[PBEsol] Hg5Se4Te [R3m], uniaxial strain ε = -1.2% along [0001]: lowest Γ-point phonon frequency excluding acoustic modes (imaginary reported as negative) = 15.32 cm-1
[PET-OMAD-S (machine-learned potential)] ScNaSe2 [R3m]: heat of formation = -1.5 eV atom⁻¹
[rev-vdW-DF2] Sn7Se5Te2 [R-3m], +2.25% [11-20]/[0001] shear strain: theoretical band gap = 0.0 eV
[HSE06] Ba2MnTeO6 [Fm-3m] (remark: not the ground state): unit cell dimension a = 8.220 Å, density ρ = 6.616 g cm⁻³, average nearest-neighbour interatomic distance = 2.150 Å, mean bond length at the Ba site for 12-fold coordination = 2.909 Å; vs observed: a = 8.211 Å (100 K, neutron powder diffraction)
[PBEsol] KCuCdS2 [Cmme]: mean atomic volume = 24 Å3/atom
[revTPSS] δ′-niobium(III) nitride: theoretical band gap = 0.0 eV; vs observed: NbN (Fm-3m): band gap = 0 eV (a metal, no gap)
[r2SCAN+SOC] Sn5GeSi3C [Cm], at 0.5 GPa: mean atomic volume = 25 Å3/atom
[r²SCAN] HfTi2Se6 [P-31m] (remark: doubtful: it includes the strain energy of another functional's geometry): heat of formation = -1.4 eV atom⁻¹
[PET-OMat-S (machine-learned potential)] MgZr6Al [P4/mmm]: elastic modulus C44 = 52.79 GPa, Poisson's ratio (Hill) = 0.281, polycrystalline longitudinal sound velocity = 4.989 km/s, transverse elastic wave velocity in the polycrystal = 2.753 km/s, θD from elastic constants = 327.3 K
[PET-OMat-S (machine-learned potential)] Sr2K2NiO2Se2 [I4/mmm]: lowest Γ-point phonon frequency excluding acoustic modes (imaginary reported as negative) = 64.49 cm-1
[HSE06] ZrCoGe [P4/nmm]: density of electronic states g(E) within roughly 0.2 eV on either side of the Fermi level = 0.581 states/eV per atom, Voigt–Reuss–Hill shear modulus = 96.22 GPa, polycrystalline Young's modulus (Hill) = 242.5 GPa, elastic modulus C11 = 252.8 GPa, elastic modulus C12 = 146.2 GPa, elastic modulus C13 = 100.3 GPa
[LDA] MgHg3O4 [Cmmm]: mean atomic volume = 13 Å3/atom
[rVV10] 2H-niobium(IV) selenide, (0001) biaxial strain, ε = +1.5%: mean atomic volume = 24 Å3/atom; vs observed: unstrained NbSe2 (P63/mmc): volume = 21.44 Å³/atom (diffraction)
[PBEsol] bismuth sulphide (Bi2S3) [R-3c]: lowest Γ-point phonon frequency excluding acoustic modes (imaginary reported as negative) = 45.09 cm-1, isotropic average of the lattice thermal conductivity tensor at 300 K = 1.557 W/(m K), κL perpendicular to c at 300 K = 1.504 W/(m K), c-axis lattice thermal conductivity at 300 K = 1.664 W/(m K), average κL at 300 K (isotopically pure) = 1.559 W/(m K); vs observed: Bi2S3 (Pnma): thermal conductivity = 0.87 W/(m K) (polycrystal, 295 K), thermal conductivity = 0.92 W/(m K) (polycrystal, 323 K, undoped, spark plasma sintered, total); Bi2S3 (orthorhombic, Pnma): thermal conductivity = 0.61 W/(m K) (polycrystal, 298 K, undoped, spark plasma sintered, fine-grained)
[PBEsol] BaAg2Te2 [I4/mmm]: theoretical band gap = 0.6 eV
[vdW-DF-cx] Rh2In3 [P-3m1], at 8 GPa: theoretical band gap = 0.0 eV
[mBEEF] TiMoRu3Ni3 [P4mm]: heat of formation = -0.2 eV atom⁻¹
[HISS+SOC] Nb2Pt [I4/mcm], (001) biaxial strain, ε = -1.6%: density of electronic states g(E) within roughly 0.2 eV on either side of the Fermi level = 0.566 states/eV per atom, E(ε) − E(0) = 14.88 meV atom⁻¹, ⟨σ∥⟩ (tension positive) = -8.711 GPa
[PBEsol] Be3ZnS2Se2 [R3m] (remark: without LO-TO splitting): highest optical phonon frequency at Γ = 611 cm-1
[HSE06] Fr2Na3I2Br3 [C2/m]: lowest Γ-point phonon frequency excluding acoustic modes (imaginary reported as negative) = 25.85 cm-1
[r²SCAN] In4GaP2Sb3 [R3m], (0001) biaxial strain, ε = +1%: lowest Γ-point phonon frequency excluding acoustic modes (imaginary reported as negative) = 28.86 cm-1
[r²SCAN] AlB5N6 [P3m1], (0001) biaxial strain, ε = +1.5%: theoretical band gap = 4.3 eV
[AM05] Nb4InGa [C2/m]: theoretical band gap = 0.0 eV
[SevenNet-l3i5+D3(BJ) (machine-learned potential)] elemental fluorine (F) [Fmmm], at 3 GPa (remark: without LO-TO splitting): highest optical phonon frequency at Γ = 810 cm-1
[PBEsol] Al3GaP2As2 [Amm2]: theoretical band gap = 1.1 eV
[r2SCAN+rVV10] Pb3SnS4 [Amm2]: mean atomic volume = 25 Å3/atom
[r²SCAN] TiTa2W3 [P-3m1]: mean atomic volume = 17 Å3/atom
[LDA] Ti2Ge [P63/mmc], on the lattice of Ti2Sn: net spin moment = 0.0 μB per atom
[LDA] NaMgAs [R-3m]: theoretical smallest direct gap = 0.925 eV
[r2SCAN+SOC] LaAgSeTe [R-3m]: hole effective mass (harmonic mean over directions) = 0.546 m0
[GFN1-xTB (tight binding)] GeSi3C6 [Cm], at 5 GPa (remark: doubtful: it relaxed to a cell whose proportions differ from the given one's by over 8%): mean atomic volume = 10 Å3/atom
[LDA (VWN)] TaNb5Co2 [I4/mmm]: theoretical band gap = 0.0 eV